Calculations on Bi2Ir2O7 (space group Fd-3m) (+1.6% uniaxial strain along [111]) with DFT-PBEsol yield a volume per atom of 12.6 Å³ per atom.
With DFT-r2SCAN, we obtain for SrNa2SiTe4 (space group I222) a volume per atom of 34.1 Å³ per atom.
Calculations on K2MnGeF6 (space group R-3) (+2% biaxial strain in the (0001) plane) with DFT-PBEsol yield a volume per atom of 15.6 Å³ per atom.
Calculations on tetragonal ordered Ga$_{0.5}$Al$_{0.5}$P$_{0.5}$Sb$_{0.5}$ (space group No. 115) with DFT-r2SCAN yield a volume per atom of 24.5 Å³ per atom.
Calculations on wurtzite CdTe (space group P63mc) (-1.6% biaxial strain in the (10-10) plane) with DFT-PBEsol yield a volume per atom of 33.3 Å³ per atom. Experimentally, unstrained CdTe (F-43m) has a volume of 34.01 Å³/atom (diffraction).
Calculations on CrPt6Au (space group P4/mmm) (no spin) with DFT-r2SCAN yield a volume per atom of 15.1 Å³ per atom.
Calculations on Hg2SO4 (space group P2/c) (+2.4% biaxial strain in the (001) plane) with MACE-MPA-0+D3(BJ) (machine-learned potential) yield a volume per atom of 17.7 Å³ per atom. Experimentally, unstrained Hg2SO4 (P2/c) has a volume of 16.61 Å³/atom (diffraction).
With DFT-PBEsol, we obtain for Gd2CN2O2 (space group P-3m1) a volume per atom of 14.2 Å³ per atom.